First-principles data

Gd1 Ge1 K1 S4 (#4) by PBE+U → magnetic moment 1.0 Bohr magnetons per atom
Fe1 La2 O6 Sc1 (#148), under an applied pressure of 20 GPa by PBE → magnetic moment 0.1 Bohr magnetons per atom
Fe4 Ge2 Lu1 (#58) by PBE → magnetic moment 1.1 Bohr magnetons per atom
Co1 Na3 Ni1 O4 (#63) by PBE+U → magnetic moment 0.2 Bohr magnetons per atom
Cu1 Fe1 Se2 (#156), biaxially strained by -0.75% in the (0001) plane by PBEsol → magnetic moment 0.9 Bohr magnetons per atom
Bi1 Cr1 O3 (#155) by PBE+U → magnetic moment 0.6 Bohr magnetons per atom [experiment: Bi1 Cr1 O3 (C2/c): saturation moment per atom 0.01 μB (in a saturating field, approximate weak net moment of antiferromagnet, below 120 K)]
rock salt VN, keeping the VC lattice by PBE → magnetic moment 0.0 Bohr magnetons per atom
Co1 Fe2 Ni1 (#123), under biaxial strain of +1% in the (100) plane, other dimensions fixed by PBEsol → magnetic moment 1.9 Bohr magnetons per atom
Te2 V1, 2D slab, keeping the CrTe₂ lattice by PBE → magnetic moment 0.0 Bohr magnetons per atom
B2 Fe3 Ni1 (#63), biaxially strained by +2% in the (001) plane by WC → magnetic moment 1.0 Bohr magnetons per atom
Co2 Cu4 Pt1 (#160) by LDA (VWN) → magnetic moment 0.5 Bohr magnetons per atom
S5 Ta1 V1 (#38) by vdW-DF-cx → magnetic moment 0.1 Bohr magnetons per atom
B2 Ba1 Co2 O6 (#140) by PBE+U → magnetic moment 0.0 Bohr magnetons per atom
S3 Se3 V1 W2, 2D slab by PBEsol → magnetic moment 0.1 Bohr magnetons per atom
rhodochrosite (MnCO₃), biaxially strained by -3% in the (0001) plane by PBE → magnetic moment 0.0 Bohr magnetons per atom
S4 Sn1 V1 (#164) by LDA → magnetic moment 0.2 Bohr magnetons per atom
Cs1 Ga1 O6 Re2 (#123), [100]–[001] shear strain: +1.12% by PBEsol (remark: doubtful: the run may have ended in a false, metastable or unconverged electronic or spin state) → magnetic moment 0.0 Bohr magnetons per atom
Eu1 Ge2 Zn2 (#139), under an applied pressure of 0.5 GPa by PBE → magnetic moment 1.4 Bohr magnetons per atom [experiment: Eu1 Ge2 Zn2 (I4/mmm) at ambient pressure: saturation moment per atom 1.32 μB (powder, in a saturating field, 2 K, magnetization at 5.5 T)]
Co2 Cu1 Ta1 (#123) by PBE → magnetic moment 0.1 Bohr magnetons per atom
B2 Fe1 Ni1 (#119), biaxially strained by -3.6% in the (001) plane by r²SCAN → magnetic moment 0.4 Bohr magnetons per atom
Cl3 Cr1 (#148), keeping the CrBr₃ lattice by LDA → magnetic moment 0.8 Bohr magnetons per atom [experiment: unstrained Cl3 Cr1 (rhombohedral low-temperature phase, R-3): saturation moment per atom 0.75 μB (in a saturating field, 2 K, magnetization)]
Mn1 Te1 (#194), under an applied pressure of 6 GPa by r²SCAN → magnetic moment 0.0 Bohr magnetons per atom
Fe2CoNi2 (I4mm) by LDA → magnetic moment 1.6 Bohr magnetons per atom
Au1 Co3 (#221), under uniaxial strain of +4.5% in the [111] direction, other dimensions fixed by optB88-vdW → magnetic moment 1.3 Bohr magnetons per atom